tungsten oxide tetrafluoride (WOF$_4$) (space group #15), on the lattice of ReOF4 / r²SCAN+rVV10 / shear modulus (Hill average): 10.17 GPa / Young's modulus (Hill average): 26.57 GPa / Poisson's ratio (Hill average): 0.306
Ti$_8$Re (space group #139) / r2SCAN (remark: without LO-TO splitting) / highest zone-center phonon frequency: 273 cm⁻¹
C22H14N2 (space group P21/c), at 3 GPa / PET-MAD-S 1.6+D3(BJ) (machine-learned potential) / lowest optical phonon at the zone centre (negative if imaginary): 51.42 cm⁻¹
Rh$_7$Li (space group #225) / HSE06 / calculated band gap: 0.00 eV
In$_2$Ga$_3$Al$_3$As$_8$ (space group #156) / PBEsol / volume: 24.2 Å³ per atom
Ti6IrGa2 (space group P-62m) / MACE-MPA-0 (machine-learned potential) / volume: 16.5 Å³ per atom
TeS$_3$O$_8$ (space group #5) / RS-DDH / calculated smallest direct gap: 4.886 eV
Mn$_2$Pd$_3$Ge (space group #164), at 6 GPa / rVV10 / density of states within about 0.2 eV of the Fermi level: 0.528 states/eV per atom / spin polarisation near the Fermi level: -27.70 % / largest spin moment on one atom: 3.813 μB
TiMoN$_2$ (space group #166) / r2SCAN / volume: 9.8 Å³ per atom
TiSiC$_2$ (space group #115) / PBEsol (remark: without LO-TO splitting) / highest zone-center phonon frequency: 760 cm⁻¹
CN (space group #58) / r2SCAN / hole mass (harmonic mean over directions): 0.602 m_e
Ta$_6$PtAl (space group #200) / v2-sregTM / density of states within about 0.2 eV of the Fermi level: 1.190 states/eV per atom
Na2LiSbTe4 (space group I-4) / PBEsol / formation energy: -0.45 eV per atom
Pb$_3$Se$_4$ (space group #12) / r2SCAN / volume: 30.4 Å³ per atom
Hf$_2$TaRu (space group #123) / PBEsol (remark: without LO-TO splitting) / highest zone-center phonon frequency: 179 cm⁻¹
V$_6$Cr$_2$Mo$_3$In (space group #71), at 9 GPa / r2SCAN / lattice constant a: 4.245 Å / lattice constant b: 6.031 Å / lattice constant c: 12.63 Å / density: 8.344 g/cm³ / mean distance to the nearest neighbour: 2.530 Å / shortest distance from Mo to its first shell of neighbours: 2.508 Å
AlGa$_3$Sn$_4$Se$_4$ (space group #6), on the lattice of AlGa3Sn4Te4 / HSE06 / density of states within about 0.4 eV of the Fermi level: 0.110 states/eV per atom
CeIr$_3$ (space group #166) / PET-OMat-S (machine-learned potential) / volume: 18.1 Å³ per atom [lab value: volume = 17.65 Å³/atom (diffraction)]
Pb$_6$S$_2$SeTe$_3$ (space group #12) / SevenNet-0 (machine-learned potential) / formation energy: -0.49 eV per atom
LiO2F (space group P42/ncm) / RS-DDH / calculated band gap: 4.47 eV
Rb$_2$LiGaF$_6$ (space group #225) / PBEsol / bulk modulus: 48 GPa
indium monosulfide (InS) (space group #194), at 2 GPa / HSE06+D3 / mean electron effective mass: 0.18 electron masses [lab value: InS (orthorhombic, Pnnm) at ambient pressure: electron mass = 0.4 m_e]
HgCdSTe (space group #160) / r2SCAN / shear modulus (Hill average): 13.77 GPa / Young's modulus (Hill average): 37.66 GPa / elastic constant C11: 70.14 GPa / elastic constant C12: 36.59 GPa / elastic constant C13: 33.24 GPa / elastic constant C33: 78.50 GPa
LuAsO3 (space group R3m) / MACE-MPA-0 (machine-learned potential) / bulk modulus: 79 GPa